Simulation summary

ScZn2 (P6/mmm) by r²SCAN → volume 17.1 Å3/atom
B2 TiRu by vdW-DF2 → volume 15.5 Å3/atom; vs lab value: volume 14.47 Å³/atom (diffraction)
intermetallic TaNb5 (Cmmm) by r²SCAN → volume 18.0 Å3/atom
intermetallic LiPdGa2 (Fm-3m) by r²SCAN → volume 14.2 Å3/atom; vs lab value: volume 13.87 Å³/atom (diffraction)
CuMg3Zn2 (Amm2) by HSE06 → volume 18.2 Å3/atom
Mg2Al2S2Se3 (P-3m1) by PBEsol+D4+SOC → volume 21.3 Å3/atom
intermetallic La2Pt2Mg (Immm) by GGA-PBEsol → volume 23.1 Å3/atom
tantalum titanium carbide (Ta2TiC3) (I4/mmm) by GGA-PBEsol → volume 10.7 Å3/atom
magnesium zirconium nitride (MgZrN2) (R-3m) by optB88-vdW → volume 11.7 Å3/atom
InGaSSe (Cm), (001) biaxial strain, ε = -0.75% by MACE-MPA-0+D3(BJ) (machine-learned potential) → volume 23.8 Å3/atom
Sr2SeTe (R-3m) by r²SCAN → volume 34.2 Å3/atom
Ga6N2P3As (P3m1) by MACE-MPA-0 (machine-learned potential) → volume 18.1 Å3/atom
antifluorite Mg2C, (110) biaxial strain, ε = +0.75% by LDA → volume 13.0 Å3/atom
hexagonal ZrO, uniaxially strained by +0.8% along [1-100] by LAK → volume 13.4 Å3/atom; vs lab value: unstrained ZrO (Fm-3m): volume 12.33 Å³/atom (diffraction)
Cd4SSe3 (R3m), -2% biaxial strain in the (0001) plane by PET-OMat-S (machine-learned potential) → volume 28.2 Å3/atom
delafossite YCuO2 (R-3m), +2% biaxial strain in the (11-20) plane by HSE06 → volume 15.7 Å3/atom
InGa5Te3Se3 (Cm), uniaxially strained by +1% along [010] by rVV10 → volume 29.4 Å3/atom
In3Al3As2Sb4 (P3m1) by LDA → volume 29.0 Å3/atom
strontium telluride (SrTe) (P6_3/mmc), under an applied pressure of 3 GPa by PET-MAD-S 1.6 (machine-learned potential) → volume 35.2 Å3/atom
calcium cobalt carbide (Ca3CoC4) (C2/m), (100) biaxial strain, ε = +1% by mBEEF → volume 15.9 Å3/atom
intermetallic Cu10AgAu (C2/m) by r2SCAN+SOC → volume 12.5 Å3/atom
GeSiN2O (Cm), (001) biaxial strain, ε = +1.5% by GGA-PBEsol → volume 13.2 Å3/atom
OsGa3 (P42/mnm), at 9 GPa by r²SCAN → volume 16.8 Å3/atom
gold aluminum selenide (AuAlSe2) (I-42d) by r²SCAN → volume 24.2 Å3/atom